First-principles data

Compound  Symmetry  experimental value  Theory  Remark  Formation energy per atom [eV atom⁻¹]
Pb7Si  #160  -  r²SCAN+SOC  -  0.21
Y2ZnNi3  #166  -  PBEsol  -  -0.39
C40 NbSi2  P6222  formation enthalpy -32.1 kcal/mol (298 K)  optB88-vdW  -  -0.38
Ga4AlN3Sb2  #160  -  HSE06  -  -0.35
Mg3PtGa3Ge2  #189  -  PET-OMAD-S (machine-learned potential)  -  -0.38
NbAu  P4/mmm  -  MS2  -  -0.18
CrB3  #166  -  PBEsol  -  -0.30
hexagonal Ta2N  #162  formation enthalpy -0.9352 eV/atom (298.15 K, combustion bomb calorimetry)  PBEsol  -  -1.05
ZrTiCo2Si2  #74  -  SevenNet-0 (machine-learned potential)  -  -0.81
Rb2SnZn2Te4  #12  -  LDA  -  -0.61
Ba3SSe2  #164  -  LDA  -  -2.12
Y2VSbO8  #119  -  PBEsol  -  -2.68
LaRuZn  #187  -  PBEsol  -  -0.10
AgCuHgSiTe4  #82  -  PET-OMat-S (machine-learned potential)  -  -0.12
YSH  #194  -  PBEsol  -  -1.65
BaSbO3  #148  -  PBEsol  -  -2.10
Mg2Zn2SnGeO8  #12  -  HSE06  -  -2.00
Ni2InSb  #187  -  r2SCAN  -  -0.20
Cs2Sn2Cl5I  Amm2  -  WC  doubtful: it includes the strain energy of another functional's geometry  -1.41
TiIr2Ga  P4/mmm  -  HSE06  doubtful: it includes the strain energy of another functional's geometry  -0.88
SrCaMn4P4  #65  -  LDA  doubtful: it includes the strain energy of another functional's geometry  -0.84
Y4GaSi3  Cm  -  LDA  doubtful: it includes the strain energy of another functional's geometry  -0.88
InGa3As2Bi2  #38  -  r²SCAN+D4  -  -0.14
Lu6WO12  #148  -  WC  doubtful: it includes the strain energy of another functional's geometry  -3.47
Sr2BiF2  #139  -  SevenNet-0 (machine-learned potential)  -  -2.69
Cr6MnCoSn4  #107  -  N12  doubtful  0.13
Cu2Ni2AgAuIn4  #8  -  PBEsol  -  -0.11
CuSn  P2/m  -  r2SCAN  doubtful: it relaxed to a cell whose proportions differ from the given one's by over 8%  0.22
Ca4BiTeSBr  #119  -  MS1  -  -1.63
Ge2Si  #225  -  MACE-MPA-0 (machine-learned potential)  -  0.37
Mo2IrRh  Pmm2  -  AM05  -  -0.28
Cu2BrI  #101  -  HSE06+D3(BJ)  -  -0.38